Cd2Mg2KP3 in R-3m, no. 166, fixed KMg2Cd2As3 cell | PBEsol+D3(BJ) | computed band gap: 0.60 eV
KRbSe in P4_2/mmc, no. 131 | DFT (PBEsol) | average volume per atom: 39.6 Å3/atom
Ta2CrMn in P4/mmm | DFT (PBEsol) | wavenumber of the lowest-lying optical phonon at the Brillouin zone centre (negative if imaginary): 99.43 cm⁻¹
Nb3Ru6In2Ga in Immm | optB88-vdW | DOS within ~0.4 eV of E_F: 0.233 states/eV per atom
ZnAg2SiS4 in I-42m, no. 121 | DFT (r2SCAN) (remark: without LO-TO splitting) | highest phonon wavenumber at q = 0 (without LO–TO splitting): 510 cm⁻¹
MoNi in P4/mmm, on the lattice of MoIr | DFT (r2SCAN) (remark: doubtful) | magnetization M: 0.46 μB/atom
15R-zinc sulfide, (0001) biaxial strain, ε = +1.5% | DFT (r2SCAN) (remark: doubtful: a label or description may not fit the structure that was computed) | lattice parameter a: 3.864 Å | c-axis length: 46.40 Å; vs measured: unstrained ZnS (15R, R3m): a = 3.82, c = 46.8 Å (hexagonal axes)
Ba2Br5 in Ibam, -2.25% biaxial strain in the (001) plane | HSE12s | DOS within ~0.4 eV of E_F: 0.183 states/eV per atom | E_strain: 5.876 meV/atom | average in-plane normal stress (+ tensile, − compressive): -1.337 GPa
BiLaNa2S4 in P2/m, no. 10, uniaxial strain ε = +0.5% along [100] | DFT (PBEsol) | computed band gap: 1.84 eV
AlV6Sb in Pm-3, no. 200 | OFR2 | DOS within ~0.2 eV of E_F: 1.605 states/eV per atom
MoN2 (molybdenum dinitride) in P6_3/mmc, no. 194 | HLE17 | computed band gap: 1.07 eV
AgP2 (silver diphosphide) in P2_1/c, no. 14, (100) biaxial strain, ε = -1% | DFT (r2SCAN) | average volume per atom: 18.7 Å3/atom; vs measured: unstrained AgP2 (P21/c): volume = 18.76 Å³/atom (diffraction)
Mo2NbSiC4 in P3m1, no. 156 | hybrid DFT (HSE06) | ΔH_f: 0.13 eV per atom
ScV2CrN in P4/mmm, no. 123 | hybrid DFT (HSE06) | computed band gap: 0.00 eV
TaZrTi2N4 in Pmm2 | DFT (PBEsol) | elastic-constant Debye temperature T_D: 648.9 K
Al3Cu2IrY3 in P-62m, no. 189 | DFT (PBEsol) | wavenumber of the lowest-lying optical phonon at the Brillouin zone centre (negative if imaginary): 87.54 cm⁻¹ | ρ_ph(300 K) in the ab plane: 127.6 μΩ cm | phonon-limited resistivity along the c axis at 300 K: 56.19 μΩ cm | electron-phonon coupling strength λ: 0.913 | electron MFP at 300 K: 2.359 nm
In2Zn3PdZr2 in P-4m2, no. 115 | SCAN+rVV10 | DOS within ~0.2 eV of E_F: 0.404 states/eV per atom
MgCdSn2O6 in R3 | MACE-MPA-0 (machine-learned potential) | bulk elastic modulus: 160 GPa
Zn2Rb2OSe2 in C2/m, no. 12 | r2SCAN+D4 | direction-averaged optical dielectric constant: 4.361 | direction-averaged n(0): 2.088
ordered Mg0.5Zn0.5O in P3m1, no. 156, (0001) biaxial strain, ε = +2% | DFT (r2SCAN) | lattice strain perpendicular to the (0001) planes: -2.585 %
AgTbTe2 in P-42_1m, no. 113 | hybrid DFT (HSE06) | magnetization M: 0.00 μB/atom
Ag2AuPt in P4mm, no. 99 | EAM (force field) | elastic constant C44: 47.47 GPa | Poisson's ratio ν_H in the Hill approximation: 0.372 | v_L (polycrystal): 3.384 km/s | transverse sound velocity v_t of the polycrystalline aggregate: 1.525 km/s | elastic-constant Debye temperature T_D: 202.0 K
ordered Cs1.5Rb1.5Au2I in C2/m, no. 12 | hybrid DFT (HSE06) | average volume per atom: 51.3 Å3/atom
HfCo2Si2 in I4/mmm, no. 139 | HISS+SOC | average volume per atom: 12.8 Å3/atom
Al3Cu2 in P-3m1, no. 164, uniaxial strain ε = +2% along [11-20] | EAM (force field) | average volume per atom: 13.8 Å3/atom
MoHfS3Te in P3m1, no. 156 | rVV10 | DOS within ~0.2 eV of E_F: 0.351 states/eV per atom
ordered Mg0.25Zn0.75Se0.75Te0.25 in Amm2, no. 38 | hybrid DFT (HSE06) | computed E_g (direct): 2.164 eV
ordered In0.75Al0.25P0.5Sb0.5 in Pmm2, no. 25, fixed In3AlAs2Sb2 cell | hybrid DFT (HSE06) | computed band gap: 0.53 eV
HgAgCsSe2 in I-4m2, no. 119 | PBEsol+D3(BJ) | conduction-band effective mass: 0.08 m0
Y2LuFeO in P4/mmm, at 15 GPa | DFT-LDA | magnetization M: 0.32 μB/atom
MoNbTaP3 in Cm, no. 8 | DFT (r2SCAN) | average nearest-neighbor distance at the 6-coordinate Nb site: 2.519 Å
Y3Ca in P-6m2, no. 187 | DFT (r2SCAN) | average volume per atom: 35.4 Å3/atom